Calculated properties

At the vdW-DF2 level, AlB2-type MgB2 (P6/mmm) shows a cell length a of 3.085 Å and a c lattice constant of 3.547 Å. Measurements on MgB2 (P6/mmm) find a = 3.084, c = 3.526 Å (polycrystal, undoped Fe-sheathed tape, minor MgO, XRD).
According to r2SCAN+rVV10, UAs2 (P4/nmm) has a formation energy from the elements of -0.88 eV atom⁻¹. Experiment gives UAs2 (P4/nmm) a formation enthalpy of -252 kJ/mol (298 K).
At the RPBE level, hexagonal HoMnO3 (P6_3cm) shows an average volume per atom of 12.8 Å³/atom. In the lab, it shows a volume of 12.43 Å³/atom (diffraction).
At the HSEsol level, rutile SnO2 shows an electronic contribution to the dielectric constant of 3.88. Experiment gives it an electronic permittivity of 3.92 (rutile, low temperature).
At the r2SCAN0 level, wurtzite BeO shows an average volume per atom of 6.7 Å³/atom. When it is measured, the volume is 6.90 Å³/atom (diffraction).
At the revTPSS level, B19 TiPd shows a cell length a of 4.547 Å, a unit-cell parameter b of 2.763 Å and a c lattice constant of 4.838 Å. In experiments on it, a = 4.55 Å (powder, X-ray diffraction, on the paper's own axes).
According to revTPSS, geikielite (MgTiO3) (R-3) has a C33 of 267 GPa, a C44 of 81.8 GPa and a C66 of 93.9 GPa.
At the OFR2 level, hcp Tm (P6_3/mmc) shows a B_0 of 48 GPa. In experiments on it, the bulk modulus is 45.6 GPa (298 K).
According to r²SCAN, fcc Ag has a P-wave velocity of 3.71 km s⁻¹, a shear-wave speed of 1.68 km s⁻¹ and a θ_D of 215 K. Experiment gives it a longitudinal speed of sound of 3.6 km/s (approximate), a transverse speed of sound of 1660 m/s and a Debye temperature of 215 K (fcc).
According to BLYP, delafossite CuCrO2 (remark: without LO-TO splitting) has a highest phonon wavenumber at q = 0 (without LO–TO splitting) of 634 cm^-1. As measured, it has a highest zone-centre phonon of 703 cm⁻¹ (3-layer polytype, powder, Raman).
At the BEEF-vdW level, dimorphite (As4S3) (Pnma) shows a calculated smallest direct band-gap energy E_g,dir of 2.43 eV.
At the BLYP level, fluorite-type HgF2 shows a cell length a of 5.709 Å. In the lab, it shows a = 5.537 Å.
According to RPBE, TmAu3 (Pmmn) has a cell length a of 5.056 Å, a unit-cell parameter b of 6.212 Å and a c lattice constant of 5.171 Å. When TmAu3 (Pmmn) is measured, a = 5.068, b = 6.03, c = 4.93 Å (diffraction, on the paper's own axes).
According to r2SCAN+D4, BaY2CuO5 (Pnma) (remark: in its own antiferromagnetic order) has a total magnetic moment per atom of 0.00 μB/atom.
According to HSEsol, Nb3Ir (Pm-3n) has a formation energy from the elements of -0.55 eV atom⁻¹.
According to PBE0, BaIn2O4 (P2_1/c) (with r2SCAN cell and atomic positions) has a calculated electronic band gap of 3.40 eV. Measurements on it find a band gap of 2.8 eV (monoclinic, powder, diffuse reflectance).
At the PBE0 level, SbSBr (Pnma) shows a cell length a of 8.541 Å, a unit-cell parameter b of 3.960 Å and a c lattice constant of 10.506 Å. In the lab, it shows a = 8.2, b = 3.95, c = 9.7 Å (diffraction, on the paper's own axes).
At the PBE0 level, LiEuPSe4 (Ama2) (geometry optimized at the r²SCAN+rVV10 level) shows a calculated smallest direct band-gap energy E_g,dir of 2.10 eV. In experiments on it, the band gap is 2.0 eV.
According to HSEsol, K2Ca(CO3)2 (R-3m) has a C33 of 54.0 GPa, a C44 of 14.8 GPa and a C66 of 43.9 GPa.
According to BLYP, Reuss's bound, as under hydrostatic pressure, mullite-type BiMn2O5 has a B_0 of 112 GPa. Experiment gives it a bulk modulus of 138 GPa (synchrotron powder XRD in diamond anvil cell).
At the DFT-LDA level, orthorhombic Mo2C shows an average volume per atom of 12.0 Å³/atom.
At the BEEF-vdW level, Na2Mg(CO3)2 (R-3) shows a formation energy from the elements of -1.91 eV atom⁻¹.
According to BLYP, hexagonal LuMnO3 (P6_3cm) has a formation energy from the elements of -2.79 eV atom⁻¹.
According to r2SCAN+D4, spinel MnFe2O4 has a calculated electronic band gap of 0.00 eV. Experimentally, MnFe2O4 (Fd-3m) has an optical gap of 1.5 eV (nanostructure, 6 nm, diffuse reflectance).